Computed values

According to r²SCAN, Nb<sub>3</sub>Ru [Pm-3n] has an atomic volume of 17.0 Å³ per atom. According to r²SCAN, titanium bismuth aluminum oxide (TiBi2AlO6) [R3] has an atomic volume of 11.9 Å³ per atom. According to r²SCAN, AsSe<sub>4</sub>Tl<sub>3</sub>Zn [P1] has an atomic volume of 29.2 Å³ per atom. According to LAK, BaNPt [P4<sub>2</sub>/mmc] has an atomic volume of 21.9 Å³ per atom. At the vdW-DF2 level, NiCl<sub>3</sub> (nickel(III) chloride) [R-3c] shows an atomic volume of 21.0 Å³ per atom. According to MACE-MPA-0 (machine-learned potential), CN<sub>4</sub>V<sub>5</sub> [R-3m] has an atomic volume of 8.6 Å³ per atom. According to PET-MAD-S 1.6 (machine-learned potential), WAs<sub>2</sub> (tungsten diarsenide) [Pa-3] has an atomic volume of 19.9 Å³ per atom. At the optB88-vdW level, Ag<sub>2</sub>PdSn<sub>4</sub> [C2/m] shows an atomic volume of 23.6 Å³ per atom. According to GGA-PBEsol, GaSn<sub>3</sub> [Pm-3m] has an atomic volume of 24.6 Å³ per atom. At the GGA-PBEsol level, CaIrO3-type Al2O3 [Cmcm] (at 1.5 GPa) shows an atomic volume of 8.1 Å³ per atom. In the lab, Al2O3 (R-3c) at ambient pressure shows a volume of 8.48 Å³/atom (diffraction). According to GGA-PBEsol, Be<sub>2</sub>CdS<sub>2</sub>Se [R3m] has an atomic volume of 18.2 Å³ per atom. According to PET-OMat-S (machine-learned potential), AgAl<sub>2</sub>S<sub>4</sub> [P-42m] has an atomic volume of 22.5 Å³ per atom. According to GFN1-xTB (tight binding), AlGa<sub>7</sub>N<sub>8</sub> [Cm] (at a pressure of 2 GPa) has an atomic volume of 12.6 Å³ per atom. According to GGA-PBEsol, K2Ru4As3P [Amm2] has an atomic volume of 20.4 Å³ per atom. According to GGA-PBEsol, SrFeCr2O8 [P-3m1] (-2% uniaxial strain along [11-20]) has an atomic volume of 13.9 Å³ per atom. At the GGA-PBEsol level, C<sub>4</sub>Cr<sub>2</sub>HfTa [R-3m] shows an atomic volume of 10.0 Å³ per atom. According to HSE, BiNbO<sub>4</sub> (bismuth orthoniobate) [Cmc2<sub>1</sub>] ((001) biaxial strain, ε = -0.75%) has an atomic volume of 13.8 Å³ per atom. When unstrained BiNbO4 (P-1) is measured, the volume is 13.55 Å³/atom (diffraction). At the GGA-PBEsol level, GaSc<sub>2</sub>Zn<sub>5</sub> [Amm2] shows an atomic volume of 15.9 Å³ per atom. At the r²SCAN level, AlPt<sub>2</sub>Ti [P4/mmm] shows an atomic volume of 14.8 Å³ per atom. According to GGA-PBEsol, Hf4MoIr3 [I4/mmm] has an atomic volume of 17.1 Å³ per atom. According to r²SCAN0+SOC, Cd4MgHgSe4Te2 [Pmm2] (at 3 GPa) has an atomic volume of 28.6 Å³ per atom. At the r²SCAN-L level, rock-salt indium(II) telluride (ε_[111] = -1.2%, uniaxial) shows an atomic volume of 30.6 Å³ per atom. When unstrained InTe (Fm-3m) is measured, the volume is 29.22 Å³/atom (diffraction). At the PET-OMat-S (machine-learned potential) level, Al<sub>3</sub>Ir<sub>2</sub>Ta [P4/mmm] shows an atomic volume of 14.8 Å³ per atom. According to rev-vdW-DF2, Cd<sub>2</sub>SSe [P4/nmm] has an atomic volume of 21.8 Å³ per atom.